Simulation summary

With LDA, we obtain for the (101) surface of BiTeS2O (P4/nmm) (11.3 Å film) (remark: doubtful) a density of states N(E) averaged over approximately EF ± 0.2 eV of 0.232 states/eV per atom. With MS-PBEl, we obtain for the (010) facet of Mg2Pd3Zn4 (C2/m, #12) (5.9 Å thin film) a density of states N(E) averaged over approximately EF ± 0.2 eV of 0.385 states/eV per atom. Calculations on an arsenic-for-nitrogen substitution in Zr4BN2 (P21/m, #11) (substitution level 1/8) with HSE06 yield an energy of substitution of 3.26 eV. Calculations on HfTa2N (P4/nmm, #129) with PET-OMAD-S (machine-learned potential) yield a bulk modulus B of 202 GPa. Calculations on neutral interstitial hydrogen in Fr2NiF6 (Fm-3m, #225) (simulation box of 36 atoms) with PBEsol yield a theoretical largest energy gap near the Fermi level of 1.123 eV and a theoretical energy of the lowest unoccupied state relative to the highest occupied state of 1.123 eV. Calculations on hexagonal CoS with PBEsol yield a density of states N(E) averaged over approximately EF ± 0.2 eV of 0.780 states/eV per atom and an average vF of 3.473 10⁵ m/s. With HSE06, we obtain for the (001) facet of LuNbO4 (C2/m, #12) (6.7 Å thin film) a theoretical bandgap of 5.01 eV. With BEEF-vdW, we obtain for a neutral Bi-on-Rh antisite in RhAu2Bi4 (C2/m) (28-atom cell, from the pure elements) (remark: doubtful: it includes the strain energy of another functional's geometry) a formation energy E_f of 2.39 eV. With rVV10, we obtain for Ga4TeSeS2 (Pm, #6) a heat of formation of -0.57 eV per atom. With r²SCAN+D3(BJ)-ATM, we obtain for HgAlSCl (P3m1, #156) (remark: doubtful: it relaxed to a cell whose proportions differ from the given one's by over 8%) a reciprocal of the direction-averaged inverse hole effective mass of 0.622 m_0. Calculations on a titanium-for-yttrium substitution in Y3MoO6 (R-3, #148) (doped with 16.7% titanium) with r2SCAN (remark: doubtful) yield a total spin magnetic moment of the cell of 5 μB and a maximum local spin moment of 1.880 μB. With r²SCAN+D3(BJ), we obtain for an arsenic-for-sulfur substitution (site 3 of 3) in Sn4S3Se3Te2 (Pm, #6) (substitution level 1/6) a density of states N(E) averaged over approximately EF ± 0.4 eV of 0.204 states/eV per atom. With r2SCAN, we obtain for an indium-for-nickel substitution in BaNiO2 (Cmcm, #63) (substitution level 1/8) an energy of substitution of 1.40 eV. With PBEsol, we obtain for BaS (P63/mmc, #194) a V/N of 31.1 Å³/atom. In the lab, BaS (Fm-3m) shows a volume of 32.58 Å³/atom (diffraction). With LDA, we obtain for Hf substituting for Zr (next to 5 Rh and 3 Ru) in Zr3RuRh2 (P-3m1) (1 in 18) a density of states N(E) averaged over approximately EF ± 0.4 eV of 0.877 states/eV per atom. With PBEsol, we obtain for an iodine-for-tellurium substitution (next to 3 Ga) in a sheet of In2Ga4Te3S3 (substitution level 1/9) a theoretical largest energy gap near the Fermi level of 1.299 eV and a theoretical energy of the lowest unoccupied state relative to the highest occupied state of 0.000 eV. Calculations on a bismuth-for-tellurium substitution in K2HgTe2 (Ibam, #72) (substitution level 1/12) with HSE06 yield a lattice parameter a of 7.397 Å, a unit-cell edge length b of 14.36 Å, a length of lattice vector c of 7.457 Å, an average distance from the dopant site to its 2 nearest neighbors of 2.861 Å and a per-atom volume change ΔV/V0 of 0.626 %. Calculations on an aluminum-for-gallium substitution in InGaWO6 (P-421m, #113) (substitution level 1/4) with DD-r²SCANH yield a theoretical largest energy gap near the Fermi level of 3.598 eV and a theoretical energy of the lowest unoccupied state relative to the highest occupied state of 3.598 eV. Calculations on a gallium-for-germanium substitution in KGeCl3 (P21/m, #11) (substitution level 1/6) with HSE06 yield a theoretical largest energy gap near the Fermi level of 1.944 eV, a theoretical energy of the lowest unoccupied state relative to the highest occupied state of 1.944 eV, a total spin magnetic moment of the cell of 1 μB and a maximum local spin moment of 0.276 μB. With HSE06, we obtain for a neutral S vacancy in BaMgS2O8 (R-3) (48-atom cell) a theoretical energy of the lowest unoccupied state relative to the highest occupied state of 3.226 eV, a total spin magnetic moment of the cell of 6 μB and a maximum local spin moment of 1.459 μB. With BEEF-vdW, we obtain for Sr2Zn4Ga3Ge (C222, #21) a density of states N(E) averaged over approximately EF ± 0.4 eV of 0.361 states/eV per atom. Calculations on a neutral Ca vacancy in CaAu2Si2 (I4/mmm) (25-atom cell, from the pure elements) with rev-vdW-DF2 (remark: doubtful: it includes the strain energy of another functional's geometry) yield a formation energy E_f of 3.61 eV. With CHGNet 0.3.0 (machine-learned potential), we obtain for the (001) facet of FeB (Pnma, #62) (7.9 Å thin film) a specific surface energy of 1.66 J/m². With HSE06, we obtain for Ru2Ni (Cmcm, #63) a density of states N(E) averaged over approximately EF ± 0.2 eV of 0.841 states/eV per atom. With HSEsol, we obtain for the (110) surface of YScPt2 (Fm-3m) (9.5 Å film) (remark: doubtful: it includes the strain energy of another functional's geometry) a specific surface energy of 1.16 J/m². Calculations on an oxygen-for-sulfur substitution in Ni5GeS2 (I4/mmm, #139) (substitution level 1/8) with r²SCAN+rVV10 yield a spin polarisation near the Fermi level of 2.51 % and a maximum local spin moment of 0.478 μB. With r2SCAN, we obtain for neutral nickel on the platinum site (site 3 of 3) in La2Pt4NiGa3 (P-4m2, #115) (simulation box of 30 atoms) a density of states N(E) averaged over approximately EF ± 0.4 eV of 0.594 states/eV per atom. Calculations on a cadmium-for-aluminum substitution (next to 11 Mo and 1 Nb) in NbMo11Al4 (Amm2, #38) (substitution level 1/8) with HSE06 yield a density of states N(E) averaged over approximately EF ± 0.4 eV of 0.305 states/eV per atom. With MS-PBEl, we obtain for Nb4Ru (R-3m) a density of states N(E) averaged over approximately EF ± 0.4 eV of 0.667 states/eV per atom. With vdW-DF2, we obtain for a neutral zinc vacancy (5-fold site) in Sc3Zn9Al2 (C2/m, #12) (28-atom cell, chemical potentials of the pure elements) (remark: doubtful: it includes the strain energy of another functional's geometry) a formation energy E_f of 0.60 eV. Calculations on the (10-10) facet of La2Cu6P3 (P-62m, #189) (6.2 Å thin film) with BEEF-vdW yield a work function of 3.10 eV. With SevenNet-0 (machine-learned potential), we obtain for neutral tantalum on the tungsten site in TaWMo3N5 (P3m1, #156) (40-atom cell, chemical potentials of the pure elements) a formation energy E_f of -1.45 eV.